Calculated properties

Within DFT (r2SCAN), MgYCuAsP (P3m1, trigonal) (1:1 superlattice) is found to have a m<sub>e</sub>* of 0.53 m_0.
In experiments on ScVO4 (I41/amd), the optical gap is 3.49 eV (77 K, lowest band of the luminescence excitation spectrum). zircon-type ScVO4 (I41/amd) was studied in DFT (PBEsol), where its calculated band gap E<sub>g</sub> equals 2.58 eV.